DFT results

formula & symmetry & case & measured & method & remark & result \\
\hline
PdTeSe & P3m1 & - & - & rev-vdW-DF2 & - & volume 22.9 Å3/atom \\
orthorhombic TiMoSi$_2$ & Pmn2$_1$ & - & - & SevenNet-0 (machine-learned potential) & - & volume 14.4 Å3/atom \\
orthorhombic IrRh$_2$ & Immm & - & - & GGA-PBEsol & - & computed band gap 0.00 eV \\
tetragonal Zr$_3$TaV$_4$Ge$_4$ & I4mm & - & - & rev-vdW-DF2 & - & volume 16.5 Å3/atom \\
tetragonal Si$_7$C & I$\bar{4}$2m & at a pressure of 10 GPa & - & sX-LDA & - & computed direct band gap 0.537 eV \\
orthorhombic WNiB & Cmcm & - & - & GGA-PBEsol & - & lowest zone-centre optic mode frequency (negative when imaginary) 147.8 cm-1; electron-phonon mass enhancement parameter λ 0.342; electron mean free path at room temperature 7.123 nm \\
tetragonal Pt$_2$AuZn$_3$ & P4/mmm & - & - & MACE-MPA-0 (machine-learned potential) & - & VRH shear modulus G 45.62 GPa; modulus of elasticity (Hill average) 124.0 GPa; elastic stiffness coefficient c$_{11}$ 216.1 GPa; elastic stiffness coefficient c$_{12}$ 103.9 GPa; elastic stiffness coefficient c$_{13}$ 127.5 GPa; elastic stiffness coefficient c$_{33}$ 175.1 GPa \\
trigonal Ba$_2$SrCd$_2$ & P$\bar{3}$m1 & - & - & vdW-DF3-opt2 & - & volume 40.6 Å3/atom \\
KGaO2 & I-42d & - & - & DD-r2SCANH & - & computed band gap 6.51 eV \\
orthorhombic Y$_2$MnRe$_3$Al$_4$C$_2$ & Fmmm & with the lattice vectors of Y$_2$MnFe$_3$Al$_4$C$_2$ & - & vdW-DF-cx & - & net magnetic moment μ 0.10 Bohr magnetons per atom \\
rhombohedral NaGdSe$_2$ & R$\bar{3}$m & (0001) in-plane biaxial strain of -0.8% & - & HSE06 hybrid DFT & - & net magnetic moment μ 1.75 Bohr magnetons per atom \\
Zr6Ta3Ir2Rh & Cmmm & +2.25% biaxial strain in the (100) plane & - & r2SCAN meta-GGA & - & near-Fermi-level density of states (DOS, window half-width ≈ 0.4 eV) 0.835 states/eV per atom; strain energy 13.29 meV per atom; mean in-plane stress σ$_∥$ (positive = tensile) 4.835 GPa \\
trigonal Cs$_2$RbBr$_3$ & P$\bar{3}$m1 & - & - & GGA-PBEsol & - & VRH shear modulus G 6.06 GPa; modulus of elasticity (Hill average) 15.72 GPa; elastic stiffness coefficient c$_{11}$ 20.54 GPa; elastic stiffness coefficient c$_{12}$ 7.30 GPa; elastic stiffness coefficient c$_{13}$ 10.79 GPa \\
trigonal CaRhO$_6$I & P312 & - & - & r2SCAN meta-GGA & - & computed direct band gap 2.317 eV \\
O3-cobalt dioxide & - & - & - & rVV10 & - & near-Fermi-level density of states (DOS, window half-width ≈ 0.4 eV) 0.865 states/eV per atom; spin polarisation near the Fermi level -55.36 %; maximum local spin moment 0.668 Bohr magnetons \\
TaNbVN3 & Cm & - & - & HSE06 hybrid DFT & - & near-Fermi-level density of states (DOS, window half-width ≈ 0.2 eV) 0.039 states/eV per atom \\
ZrTiO4 & C2 & -1.5% biaxial strain in the (001) plane & - & PET-MAD-S 1.6 (machine-learned potential) & - & strain energy 3.710 meV per atom; mean in-plane stress σ$_∥$ (positive = tensile) -3.132 GPa \\
tetragonal TaCr$_2$ & I4$_1$/amd & - & - & HSE06 hybrid DFT & - & near-Fermi-level density of states (DOS, window half-width ≈ 0.4 eV) 0.611 states/eV per atom \\
monoclinic MgCd$_3$S$_3$Se & Cm & - & - & r2SCAN meta-GGA & - & mass per unit volume 4.361 g/cm³; mean nearest-neighbor separation 2.519 Å; cell parameter a 15.37 Å; lattice parameter b 4.173 Å; c-axis lattice parameter 7.211 Å; cell angle beta (conventional cell) 117.9 ° \\
tetragonal Ti$_4$WGa$_3$ & P4/mmm & - & - & r2SCAN meta-GGA & - & volume 15.6 Å3/atom \\
zincblende zinc selenide & F$\bar{4}$3m & - & highest zone-centre phonon = 205 cm⁻¹ (zinc blende, powder, 300 K, Raman scattering) & GGA-PBEsol & without LO-TO splitting & top zone-centre optical mode 209 cm-1 \\
cubic IrPdCuGa & F$\bar{4}$3m & - & - & rev-vdW-DF2 & - & formation energy -0.27 eV/atom \\
cubic MgAuAgIn & F$\bar{4}$3m & - & - & SCAN & - & volume 18.2 Å3/atom \\
tetragonal MgCdGe$_2$P$_4$ & I$\bar{4}$ & - & - & DFT-LDA & - & formation energy -0.20 eV/atom \\